Calculated properties

TiMn2Cd [P4/mmm, #123] / PBEsol (remark: doubtful) / lattice parameter along the a axis 4.098 Å / c 3.438 Å / calculated density 7.770 g/cm^3 / mean nearest-neighbour distance 2.675 Å / mean separation ⟨d⟩ between manganese and its 12 closest neighbors 2.749 Å
TaW3Mo4 [Pmmm, #47], neutral W vacancy (VW) (site 1 of 2), 32-atom host supercell, chemical potentials taken from the elemental phases / LDA (remark: doubtful: it includes the strain energy of another functional's geometry) / formation energy 4.2 eV
TiVMoCo [P4mm], (110) surface, 6.4 Å film / PBEsol / WF 4.5 eV
Ca4Ga8Sn3Ge [I4/mmm] / r2SCAN / volume per atom 22 Å^3/atom
Ti3C [Immm], (100) surface, 9.1 Å film / HSE06 (remark: doubtful: it includes the strain energy of another functional's geometry) / γ_surf 2.7 J/m²
Ag2In2STe2Se [C2, #5] / r2SCAN / S-wave velocity of the polycrystalline material 1.561 km s⁻¹ / θ_D from elastic constants 168.4 K
LaRh6Se8 [R-3], B substituting for Se (3-fold site), 1 in 16 / HSE06 (remark: doubtful: it includes the strain energy of another functional's geometry) / substitutional energy 2.3 eV
hexagonal NbB2 / rSCAN / calculated energy band gap 0.0 eV; vs experiment: band gap = 0 eV (a metal, no gap)